Task: estimate the r2SCAN+U result for manganese metatitanate-II.
Answer: atomic volume 10.8 Å^3/atom
In the lab, MnTiO3 (R-3) shows a volume of 10.89 Å³/atom (diffraction).

Q: What does r²SCAN give for K2Ba3Nb2Re2O13 (C2/m)?
A: The atomic volume is 15.6 Å^3/atom.

Q: What does r²SCAN give for Cr2Ga3Si (C2/m)?
A: The maximum magnetic moment on an individual atom is 3.47 Bohr magnetons, the spontaneous magnetization is 0.12 T, the absolute spin polarisation at the Fermi level is 16 % and the energy change from FM to the most stable non-FM ordering is -37 meV per magnetic atom.

Q: What does r²SCAN give for CrSi2 (chromium disilicide) (Fddd)?
A: The ρ_calc is 5.18 g/cm³ and the E_coh is 4.48 eV per atom.
When CrSi2 (C40, P6222) is measured, the density is 4910 kg/m³.

Q: What does r²SCAN give for AlB2P3 (Imm2)?
A: The total magnetic moment per atom is 0.00 μB/atom.

Q: What does r2SCAN+rVV10 give for FeTa2Te6 (C2/m)?
A: The maximum magnetic moment on an individual atom is 2.71 Bohr magnetons, the spontaneous magnetization is 0.00 T, the absolute spin polarisation at the Fermi level is 0.00 % and the energy change from FM to the most stable non-FM ordering is -43 meV per magnetic atom.

Task: estimate the r²SCAN result for the (111) surface of MnCo2As (Fm-3m).
Answer: electron work function 4.64 eV

Task: estimate the HSE06 result for anti-Ruddlesden–Popper Ca4As2O (I4/mmm).
Answer: computed band gap E_g 1.93 eV